Crystal; Symmetry; System; Theory; Remark; Result; experiment
cubic Po1 Sn1; F-43m, No. 216; -; DFT-HSE06; -; formation energy 0.10 eV/atom; -
triclinic As3 Hg1 Mg1 P1 Sn2; P1, No. 1; -; r²SCAN+rVV10; doubtful: it includes the strain energy of another functional's geometry; formation energy -0.21 eV/atom; -
tetragonal Al4 Fe1 Ni3; P4/mmm, No. 123; (100)-plane biaxial strain: +2.4%; DFT-HSE06; -; calculated band gap 0.00 eV; -
tetragonal Mo1 Ta2 V2 W1; P4mm, No. 99; cell parameters taken from Ta₂V₂WCr; PBEsol+SOC; -; density of states within about 0.2 eV of the Fermi level 0.984 states/eV per atom; -
orthorhombic B1 Pd2; Pnnm, No. 58; -; PET-MAD-S 1.6 (machine-learned potential); -; formation energy -0.28 eV/atom; -
KNO3; R3m; +0.5% biaxial strain in the (10-10) plane; DFT-r2SCAN; doubtful; electron effective mass 2.82 m_e; -
tetragonal Cd1 K2 S4 Sn1; I-42m, No. 121; -; PET-MAD-S 1.6 (machine-learned potential); without LO-TO splitting; highest zone-center phonon 348 cm-1; -
tetragonal Al4 Co4 Ge3 Si1; I4mm, No. 107; -; PBEsol+DMFT; -; "largest lasting moment of a d shell in the paramagnet 0.252 μB; largest instantaneous moment of a d shell 1.346 μB; mass enhancement of the quasiparticles 1.433"; -
monoclinic Al4 As1 Bi2 Sb1; P2/m, No. 10; under 1 GPa pressure; PET-MAD-S 1.6 (machine-learned potential); -; volume 23.0 Å³/atom; -
monoclinic Hg1 N2; C2/m, No. 12; -; DFT-r2SCAN; -; electron effective mass 0.19 m_e; -
VPbO2; R-3m; +2% uniaxial strain along [11-20]; BEEF-vdW; -; magnetic moment 0.45 μB/atom; -
1T-PtS₂; -; +3% (10-10) biaxial strain, out-of-plane dimension fixed; SCAN+rVV10; -; "energy relative to the unstrained cell 15.59 meV/atom; mean in-plane stress, positive in tension 3.688 GPa"; -
trigonal P1 Sb1; P-3m1, No. 164; -; r²SCAN+D4; -; volume 28.0 Å³/atom; -
trigonal Al2 As5 In4 P1; P3m1, No. 156; -; Hartree-Fock; -; calculated band gap 6.80 eV; -
triclinic Al1 Be1 In1 Se3 Te1; P1, No. 1; -; DFT-r2SCAN; -; static dielectric constant 9.5; -
monoclinic La3 O8 Y1; Cm, No. 8; -; MACE-MPA-0 (machine-learned potential); -; "transverse speed of sound in a polycrystal 2.808 km/s; elastic Debye temperature 378.5 K"; -
monoclinic La1 Na2 S3 Sc1 Se1; Pm, No. 6; -; r²SCAN+SOC; -; formation energy -2.02 eV/atom; -
hexagonal Ga1 In1 O7 Zn4; P6₃/mmc, No. 194; +3% strain applied along the [1-100] axis; DFT-r2SCAN; -; "lowest optical phonon at the zone centre (negative if imaginary) 25.45 cm⁻¹; mean electronic relative permittivity 4.177; long-wavelength refractive index (mean over directions) 2.044"; -
tetragonal B1 Cu1 Ga1 Na1 O4; I-4, No. 82; -; DFT-PBEsol; -; bulk modulus 133 GPa; -
orthorhombic Mo5 W3; Fmmm, No. 69; -; DFT-HSE06; -; density of states within about 0.2 eV of the Fermi level 0.444 states/eV per atom; -
tetragonal Cs2 H5 K1 O1 Zr1; I4mm, No. 107; +1% strain applied along the [100] axis; MACE-MPA-0 (machine-learned potential); -; "energy relative to the unstrained cell 0.184 meV/atom; uniaxial stress, positive in tension 0.279 GPa"; -
cubic As3 Bi1 Ga4; P-43m, No. 215; -; DFT-r2SCAN; -; volume 24.9 Å³/atom; -
triclinic Al1 Cu2 S1 Se3 Tl1; P1, No. 1; -; DFT-PBEsol; -; formation energy -0.43 eV/atom; -
Cr3Si-type V₃Pt; -; +1.5% strain applied along the [110] axis; DFT-HSE06; -; volume 13.6 Å³/atom; unstrained V3Pt (Pm-3n): volume = 13.95 Å³/atom (diffraction)
AlPS4; I-4; -; rSCAN; -; calculated band gap 2.76 eV; -
monoclinic LaNbO₄; -; (010)-plane biaxial strain: -2%; PET-OMAD-S (machine-learned potential); -; volume 13.7 Å³/atom; unstrained LaNbO4 (C2/c): volume = 13.85 Å³/atom (diffraction)
CaSnSi2O7; C2; -; DFT-PBEsol; -; "lowest optical phonon at the zone centre (negative if imaginary) 89.39 cm⁻¹; mean electronic relative permittivity 3.295; long-wavelength refractive index (mean over directions) 1.815"; -
Al2In2PAsSb2; Fmm2; -1% uniaxial strain along [100]; PET-OMat-S (machine-learned potential); -; volume 28.7 Å³/atom; -
cubic In3 Zn1; Pm-3m, No. 221; -; PET-OMAD-S (machine-learned potential); -; "longitudinal speed of sound in a polycrystal 2.685 km/s; transverse speed of sound in a polycrystal 1.048 km/s; elastic Debye temperature 124.4 K"; -
BeZn3Se4; P-43m; -; DFT-HSE06; -; calculated smallest direct gap 2.942 eV; -
orthorhombic In1 O4 Ta1; Cmmm, No. 65; +2% strain applied along the [100] axis; DFT-PBEsol; -; "lowest optical phonon at the zone centre (negative if imaginary) 75.42 cm⁻¹; mean lattice thermal conductivity at 300 K 18.05 W/(m K); mean lattice thermal conductivity at 300 K with a single isotope of each element 18.08 W/(m K)"; -
tetragonal Hf1 O6 Sc1 Ta1; P4₂nm, No. 102; uniaxial strain ∥ [100]: +4.5%, transverse dimensions constant; DFT-HSE06; -; calculated band gap 4.86 eV; -